DFT results

Within PBE, bilayer strontium ruthenate (Sr$_{3}$Ru$_{2}$O$_{7}$) (No. 139) is found to have a net moment of 0.33 μB/atom.
Cs$_{4}$BiNbCl$_{12}$ (No. 166) was studied in PBE, where its volume equals 36.8 Å³/atom.
Within PBEsol, strontium orthovanadate (Sr$_{3}$V$_{2}$O$_{8}$) (No. 166) is found to have a mean electron mass of 1.99 m_e.
HfTiN$_{2}$ (No. 164) was studied in SevenNet-0 (machine-learned potential), where its volume equals 10.7 Å³/atom.
Within GW (G₀W₀@PBEsol), Al2PAs (P-4m2) (+1% uniaxial strain along [110]) is found to have a calculated smallest direct gap of 2.008 eV.
Ni$_{6}$ZnAlC$_{2}$ (No. 123) was studied in MACE-MPA-0 (machine-learned potential), where its elastic constant C44 equals 47.22 GPa.
Ba2SrTi3O9 (P4mm) (-0.8% biaxial strain in the (001) plane) was studied in LDA, where its strain normal to the (001) plane equals 0.868 %.
Within PBE, wurtzite mercury selenide (remark: without LO-TO splitting) is found to have a top optical phonon of 163 cm-1. Measurements on HgSe (F-43m) find a highest zone-centre phonon of 133 cm⁻¹ (90 K, Raman scattering).
Within PBE, nitratine (sodium nitrate) is found to have a mean electron mass of 2.46 m_e.
Within SevenNet-l3i5 (machine-learned potential), InGaAl2As2Sb2 (Pm) ((001)-plane biaxial strain: -2.4%) is found to have an energy relative to the unstrained cell of 9.161 meV/atom and a mean in-plane stress, positive in tension of -2.215 GPa.
Within PBE, cubic lanthanum oxyfluoride (No. 216) is found to have an energy relative to the P4/nmm structure of 61.47 meV/atom.
Within PBEsol, Sr$_{2}$MnVO$_{6}$ (No. 225) (remark: doubtful) is found to have a net moment of 0.20 μB/atom.
Within BLYP, Sc$_{2}$PI$_{3}$ (No. 123) is found to have a density of states within about 0.2 eV of the Fermi level of 0.538 states/eV per atom, a shear modulus (Hill average) of 24.62 GPa, a Young's modulus (Hill average) of 61.85 GPa, an elastic constant C11 of 85.72 GPa, an elastic constant C12 of 25.57 GPa and an elastic constant C13 of 11.42 GPa.
HfV$_{2}$Si$_{6}$ (No. 21) was studied in r2SCAN, where its energy of formation equals -0.41 eV/atom.
Fe5CoNi4 (P2/m) (-0.5% biaxial strain in the (001) plane) was studied in PET-OMat-S (machine-learned potential), where its energy relative to the unstrained cell equals 0.640 meV/atom and its mean in-plane stress, positive in tension equals -1.874 GPa.
Within PET-OMat-S (machine-learned potential), Ir$_{3}$O$_{4}$ (No. 227) is found to have a volume of 12.3 Å³/atom.